{"compound": "Ba3ScNb2O9", "space_group": "P-3m1, trigonal", "system": "cesium-on-barium substitution (Cs_Ba) (site 2 of 2), 1 out of 6", "method": "rev-vdW-DF2", "density of states within about 0.4 eV of the Fermi level [states/eV per atom]": 0.161}
{"compound": "MnWIr6", "space_group": "P-6m2, hexagonal", "method": "LDA", "remark": "not the ground state; doubtful: it includes the strain energy of another functional's geometry", "formation energy [eV/atom]": -0.21}
{"compound": "HfZrS2Se2", "space_group": "C2/m, monoclinic", "system": "2D sheet, thickness of 5 layers", "method": "HSE06+D3(BJ)", "electron affinity [eV]": 5.06}
{"compound": "Sc2HfSiO7", "space_group": "Cm, monoclinic", "system": "neutral oxygen vacancy defect (Vac_O) (site 5 of 5), supercell size: 44 atoms, reference: pure elements", "method": "SevenNet-0 (machine-learned potential)", "formation energy [eV]": 6.99}
{"compound": "PtCu6", "space_group": "R-3", "system": "(10-11) surface, 12.9 Å film", "method": "r2SCAN+SOC", "work function [eV]": 4.43}
{"compound": "FrMnBr3", "space_group": "P63/mmc, hexagonal", "system": "chlorine-on-bromine substitution (Cl_Br), 1 out of 18", "method": "HSE06", "remark": "not the ground state", "substitution energy [eV]": -0.34}
{"compound": "MgCu2SiS4", "space_group": "I-42m", "system": "(100) surface, 8.1 Å film", "method": "PET-OMAD-S (machine-learned potential)", "surface energy [J/m2]": 1.02}
{"compound": "chromium tetraboride", "space_group": "Immm, orthorhombic", "method": "HSE06", "bulk modulus [GPa]": 301, "lab value": "CrB4 (Pnnm): bulk modulus 232 GPa"}
{"compound": "CaLu2Po4", "space_group": "P2/m, monoclinic", "system": "neutral polonium vacancy defect (Vac_Po) (5-fold site), supercell size: 28 atoms, reference: pure elements", "method": "r2SCAN+SOC", "remark": "doubtful: it includes the strain energy of another functional's geometry", "formation energy [eV]": 3.56}
{"compound": "huebnerite manganese tungstate", "method": "PBEsol", "largest spin moment on one atom [μB]": 4.308, "lab value": "ordered moment 4.42 μB (for Mn)"}
{"compound": "CsCdVCl6", "space_group": "P312, trigonal", "method": "r²SCAN", "largest spin moment on one atom [μB]": 1.860}
{"compound": "Hf3ZrS2Se6", "space_group": "Pm, monoclinic", "system": "2D sheet, 1 ML", "method": "r2SCAN+D3(BJ)", "ionization potential [eV]": 6.04}